Computed values

SnSiGe$_{8}$C$_{2}$ (space group Cm, #8) by PBE+D3(BJ) (remark: doubtful: it includes the strain energy of another functional's geometry) -> energy of mixing ΔE$_{mix}$ (reference states: SnGe$_{4}$C and SiGe$_{4}$C, both in space group Cm) -58.31 meV atom⁻¹
TiMoC (space group P3m1) by PET-OMAD-S (machine-learned potential) -> mean atomic volume 12.3 Å³ per atom
wurtzite AlN (space group P63mc), neutral N vacancy, under -0.5% of biaxial strain in the (0001) plane, 36-atom cell, N-rich by WC (remark: doubtful: it includes the strain energy of another functional's geometry) -> defect formation enthalpy ΔH$_{f}$ 5.98 eV
NaLiTaNbO$_{6}$ (space group R3, #146) by MACE-MPA-0 (machine-learned potential) -> Debye temperature derived from elastic moduli 458.6 K
NbSi$_{7}$C$_{8}$ (space group P3m1, #156), gallium-for-silicon substitution (site 6 of 7), 4.76% Ga-doped by GFN1-xTB (tight binding) -> density of states within about 0.4 eV of the Fermi energy 0.245 states/eV per atom
brucite-type H$_{2}$CoO$_{2}$ by rev-vdW-DF2 -> magnetization M 0.60 μ_B/atom
Cd$_{2}$ZnTe$_{3}$(1 1 0) surface (space group Cmc2$_{1}$, #36), 4.4 Å thin film by HSE06@PBE -> EA 2.94 eV
AlB2-type niobium diboride(11-20) surface (space group P6/mmm, #191), 9.3 Å thin film by WC (remark: doubtful) -> density of states within about 0.2 eV of the Fermi energy 0.315 states/eV per atom
Sn2SiGeO8 (space group Immm) by rigid-ion Morse (force field) -> mean atomic volume 10.4 Å³ per atom
alpha-tellurium(IV) oxide(0 0 1) surface, 5.6 Å thin film by HSE06 -> ionization potential 6.67 eV
YScInN$_{3}$ (space group P3m1, #156) by MACE-MPA-0+D3(BJ) (machine-learned potential) -> B$_{0}$ 174 GPa
Cu2Sb-type diiron arsenide(1 0 0) surface, 7.3 Å thin film by r2SCAN -> theoretical bandgap energy 0.00 eV; vs experiment: bulk Fe2As (P4/nmm): band gap 0 eV (metallic, no gap)
CuIn2 (space group C2/m), (010) surface, 5.3 Å film by PBE -> γ$_{surf}$ 0.46 J/m2
In3PAsSb, (100) film, about 9 Å thick ({100} on the underlying tetragonal axes) by HSE06@PBE -> theoretical bandgap energy 1.06 eV
Zr$_{4}$NiPd$_{3}$Sn$_{4}$ (space group P-43m, #215) by PBE -> density 7.956 g/cm3, average nearest-neighbor distance ⟨d$_{NN}$⟩ 2.707 Å, lattice parameter a 6.334 Å, avg. distance from Ni to its 8 NNs 2.693 Å, avg. distance from Pd to its 8 NNs 2.760 Å
Fe$_{2}$CoNiB$_{2}$(1 1 0) surface (space group Fmm2, #42), 5.3 Å thin film by PBEsol -> density of states within about 0.2 eV of the Fermi energy 0.823 states/eV per atom, spin polarization near the Fermi level -40.35 %, maximum site-projected spin moment 2.553 Bohr magnetons
Co3Cu (space group I4/mmm), (100) surface, 5.2 Å film by revPBE -> magnetization M 1.33 μ_B/atom
Ta$_{2}$NbC$_{3}$ (space group P-6m2, #187), neutral vacant niobium site, 36-atom simulation cell by PBEsol -> density of states within about 0.4 eV of the Fermi energy 0.312 states/eV per atom
Li4H4SeSO10 (space group P1, #1) by PBE+D3(BJ) -> mean atomic volume 10.6 Å³ per atom
HfZrN$_{2}$ (space group I4$_{1}$/amd, #141) by PBEsol -> density of states within about 0.4 eV of the Fermi energy 0.311 states/eV per atom
barium silicide(11-20) surface (space group P6/mmm, #191), 16.4 Å thin film by PBEsol -> average nearest-neighbor distance ⟨d$_{NN}$⟩ 2.713 Å, geometric slab thickness excluding atomic radii 14.79 Å, minimum atomic pair distance r$_{min}$ 2.349 Å
Ta$_{3}$Pb (space group Pm-3n, #223) by PBEsol -> density 16.63 g/cm3, average nearest-neighbor distance ⟨d$_{NN}$⟩ 2.734 Å, lattice parameter a 5.311 Å, avg. distance from Pb to its 12 NNs 2.969 Å
SnSiO4, (010) film, about 10 Å thick ({110} on the underlying tetragonal axes), with S for the outermost O by PBEsol -> density of states within about 0.2 eV of the Fermi energy 0.089 states/eV per atom
TiGeO$_{4}$(1 0 0) surface (space group Pmn2$_{1}$, #31), 8.7 Å thin film by r2SCAN -> ionization potential 6.80 eV